DFT results

We ran MS1 on Hf2VS2Se4 in P3m1 (on the lattice of Hf2TaS2Se4) and found that its magnetic moment is 0.12 μB/atom.
When Mn3Pt5 in P4/mmm is calculated with PBEsol (remark: not the ground state), the transverse speed of sound in a polycrystal is 2.069 km/s and the elastic Debye temperature is 284.7 K.
We ran LDA on orthorhombic MnSeO4 in Cmcm, no. 63 (-2.25% (001) biaxial strain) and found that its magnetic moment is 0.83 μB/atom.
When tetragonal CoCuAl in I4mm, no. 107 is calculated with PBEsol, the formation energy is -0.22 eV/atom.
We ran HSE06 on hexagonal Mn3Sn in P63/mmc, no. 194 (strained +2.4% in shear between [0001] and [1-100]) and found that its magnetic moment is 2.64 μB/atom.
When trigonal CoPt2Cu2 in P-3m1, no. 164 (uniaxial strain ε = -2.4% along [0001]) is calculated with r²SCAN, the density of states within about 0.2 eV of the Fermi level is 0.675 states/eV per atom, the spin polarisation near the Fermi level is -49.06 %, the largest spin moment on one atom is 2.067 μB, the energy relative to the unstrained cell is 6.814 meV/atom and the uniaxial stress, positive in tension is -6.644 GPa.
We ran r²SCAN on trigonal AgGaS2 in P3m1, no. 156 and found that its hole mass (harmonic mean over directions) is 0.561 m_e.
We ran PBEsol on triclinic C12H16Cl2CuN4O2 in P-1, no. 2 and found that its largest spin moment on one atom is 0.547 μB.
When rhombohedral La2PbI2 in R-3m, no. 166 (+1% (001) biaxial strain) is calculated with r2SCAN+rVV10, the calculated band gap is 0.46 eV.
When tetragonal RuAl2 in I4/mmm, no. 139 (uniaxial strain ε = -2% along [110]) is calculated with PBEsol, the volume is 13.5 Å³/atom.
We ran PET-OMat-S+D3(BJ) (machine-learned potential) on orthorhombic Hg3ZnS2Se2 in Cmm2, no. 35 (uniaxial strain ε = -3% along [100]) and found that its energy relative to the unstrained cell is 3.278 meV/atom and its uniaxial stress, positive in tension is -1.278 GPa.
We ran PBEsol on monoclinic CaCu2Sn2 in C2/m, no. 12 (remark: without LO-TO splitting) and found that its highest zone-center phonon is 223 cm-1.
We ran PBEsol on cubic MgScRhPt in F-43m, no. 216 and found that its formation energy is -0.92 eV/atom.
When tetragonal Sr4MgSe5 in I4/mmm, no. 139 is calculated with PBEsol, the electron effective mass is 0.39 m_e.
When tetragonal AgZn2GaTe4 in I-42m, no. 121 is calculated with PBEsol, the volume is 28.9 Å³/atom.
We ran LAK on trigonal Ti3W3Al2C4 in P3m1, no. 156 (uniaxial strain ε = +1.6% along [0001]) and found that its density of states within about 0.4 eV of the Fermi level is 0.374 states/eV per atom.
When rhombohedral Ag2MoBr6 in R-3, no. 148 (uniaxial strain ε = -0.5% along [11-20]) is calculated with HSE06, the magnetic moment is 0.22 μB/atom.
When tetragonal Ba2WCuO6 in I4/mmm, no. 139 (-1% (001) biaxial strain) is calculated with r²SCAN, the strain normal to the (001) plane is 1.312 %.
When tetragonal ZnLa5S8 in I-4, no. 82 is calculated with PET-OMat-S (machine-learned potential) (remark: without LO-TO splitting), the highest zone-center phonon is 281 cm-1.
We ran PBEsol on hexagonal EuGaSi in P63/mmc, no. 194 and found that its magnetic moment is 2.31 μB/atom.
We ran PET-OMat-S+D3(BJ) (machine-learned potential) on tetragonal K3Li2Nb5O15 in P4/mbm, no. 127 and found that its volume is 13.1 Å³/atom.
We ran SCAN on triclinic C10HgMn2O10 in P-1, no. 2 and found that its calculated band gap is 3.15 eV.
We ran HSE06 on SrCuSeF in P4/nmm and found that its calculated band gap is 2.51 eV. As measured, SrCuSeF (P4/nmm) has an optical gap of 2.8 eV (at an unstated temperature, by optical transmission, on a film).
We ran LDA on triclinic C10H5ClF2As2OS in P-1, no. 2 and found that its calculated smallest direct gap is 1.633 eV.